First-principles data

Formula & Space group & Case & Functional & Remark & Result & measured \\
\hline
Pb4H8N2S2 & C2/c & - & HSE & - & theoretical energy band gap 2.51 eV & - \\
WAs & Cmcm & - & SCAN & - & theoretical energy band gap 0.00 eV & - \\
In$_{3}$AlSb$_{2}$As$_{2}$ & P3m1 & - & PBE0 & - & theoretical direct band gap 0.757 eV & - \\
CaZn$_{2}$O$_{3}$ & Immm & - & GGA-PBEsol & - & formation energy per atom -1.88 eV atom⁻¹ & - \\
HfZr3Ni2Ge2Si2 & Cm & at 10 GPa & r²SCAN & - & density of states N(E) averaged over approximately E$_{F}$ ± 0.2 eV 0.526 states/eV per atom & - \\
Kr & Im-3m & - & r2SCAN+D3(BJ) & - & V/N 47.5 Å³ per atom & - \\
AgAuIn$_{2}$S$_{4}$ & P222$_{1}$ & - & HSE & - & electron effective mass m* 0.11 m_e & - \\
PtNi$_{3}$Cu$_{2}$ & P$\bar{3}$m1 & - & GGA-PBEsol & - & bulk modulus B$_{0}$ 212 GPa & - \\
C-type lutetium pyrosilicate & - & at a pressure of 1.5 GPa & WC & - & electron effective mass m* 0.47 m_e & - \\
Ni2AgCuIn8 & P422 & - & HSE12+SOC & - & theoretical energy band gap 0.00 eV & - \\
β-beryllium oxide & - & (001) in-plane biaxial strain of -0.5% & PET-OMAD-S+D3(BJ) (machine-learned potential) & - & V/N 7.0 Å³ per atom & unstrained BeO (P42/mnm): volume = 6.97 Å³/atom (diffraction) \\
CaPb$_{2}$Te$_{3}$ & Immm & at the lattice parameters of CaSn$_{2}$Te$_{3}$ & WC & - & theoretical energy band gap 1.02 eV & - \\
HfTa3Nb4 & I4/mmm & - & PET-OMat-S (machine-learned potential) & - & formation energy per atom 0.04 eV atom⁻¹ & - \\
Pd$_{2}$PtB$_{2}$ & C2 & - & PET-OMat-S (machine-learned potential) & - & formation energy per atom -0.19 eV atom⁻¹ & - \\
BiSb$_{5}$S$_{2}$Te$_{7}$ & Cm & - & rVV10 & - & V/N 32.5 Å³ per atom & - \\
TiAl$_{2}$ & Cmmm & at a pressure of 3 GPa & HSE & - & density of states N(E) averaged over approximately E$_{F}$ ± 0.2 eV 0.288 states/eV per atom & - \\
Cd$_{3}$SSe$_{2}$ & P3m1 & - & LDA & - & electron effective mass m* 0.06 m_e & - \\
ZnSiP2 & Aem2 & - & GW (G₀W₀@PBEsol) & - & theoretical direct band gap 0.875 eV & ZnSiP2 (I-42d): smallest direct gap = 2.96 eV (300 K, electroreflectance) \\
Cd$_{3}$HgS$_{3}$Se & Amm2 & - & r²SCAN & - & lowest zone-centre optic mode frequency (negative when imaginary) 25.32 cm^-1 & - \\
Rb3K3Cd6AsP5 & P31m & - & HSE & - & theoretical direct band gap 0.875 eV; directionally averaged hole effective mass (harmonic mean) 0.153 m_e & - \\
MgNb$_{2}$B$_{6}$ & P6/mmm & - & HSE03 & - & theoretical energy band gap 0.00 eV & - \\
Sc2CoNiZn2 & Pmma & - & WC & - & density of states N(E) averaged over approximately E$_{F}$ ± 0.4 eV 0.857 states/eV per atom & - \\
CdS & R3m & at 6 GPa & r2SCAN+SOC & - & directionally averaged hole effective mass (harmonic mean) 0.419 m_e & CdS (P63mc) at ambient pressure: hole mass = 0.8 m_e (density-of-states) \\
Ca$_{2}$GeSe$_{4}$ & Cmmm & - & GGA-PBEsol & - & lowest zone-centre optic mode frequency (negative when imaginary) 46.02 cm^-1; reflectivity at 589 nm 20.93 %; refractive index n (λ = 589 nm) 2.606; imaginary part of the refractive index at 589 nm 0.425; refractive index n (λ = 193 nm) 1.643; imaginary part of the refractive index at 193 nm 2.324 & - \\
Co2B & I4/mcm & at 7.5 GPa & r²SCAN & - & density of states N(E) averaged over approximately E$_{F}$ ± 0.2 eV 0.495 states/eV per atom; spin polarization near the Fermi level -50.98 %; highest spin magnetic moment among all atomic sites 1.412 μ_B & Co2B (tetragonal CuAl2-type, I4/mcm) at ambient pressure: ordered moment = 0.8 μB (for Co) \\
Ba$_{2}$CaSe$_{3}$ & P$\bar{3}$m1 & at the lattice parameters of Ba$_{2}$CaS$_{3}$ & r2SCAN0 & - & theoretical direct band gap 3.900 eV & - \\
Cd$_{7}$S$_{5}$SeTe & R3m & at a pressure of 1.5 GPa & GGA-PBEsol & - & V/N 20.7 Å³ per atom & - \\
Sr$_{2}$FePbO$_{6}$ & I4/m & - & vdW-DF-cx & not the ground state & theoretical energy band gap 0.00 eV & - \\
Rb2CaSe2O8 & R-3m & -2.25% biaxial strain in the (0001) plane, other dimensions held & HSE06+BSE & - & binding energy E$_{b}$ of the lowest-energy direct exciton 1.706 eV; refractive index n at 589 nm with electron-hole interaction 1.759 & - \\
Cd$_{7}$Se$_{6}$Te & R3m & - & r²SCAN & - & formation energy per atom -0.72 eV atom⁻¹ & - \\
blue gold (AuIn$_{2}$) & - & (110) in-plane biaxial strain of +3% & TM & - & density of states N(E) averaged over approximately E$_{F}$ ± 0.2 eV 0.351 states/eV per atom; Fermi-surface average of v$_{F}$ 11.21 10⁵ m/s; energy difference ΔE with respect to the unstrained lattice 11.58 meV/atom; average in-plane stress (σ$_{xx}$ + σ$_{yy}$)/2 (tensile > 0) 2.742 GPa & - \\
Hf$_{3}$Ta$_{2}$NbN$_{6}$ & P3m1 & - & SevenNet-l3i5 (machine-learned potential) & - & elastic tensor component C$_{44}$ 120.8 GPa; polycrystalline Poisson's ratio ν (Hill average) 0.303; polycrystalline P-wave velocity 5.922 km s⁻¹; v$_{t}$ (polycrystal) 3.145 km s⁻¹; Θ$_{D}$ (elastic) 466.4 K & - \\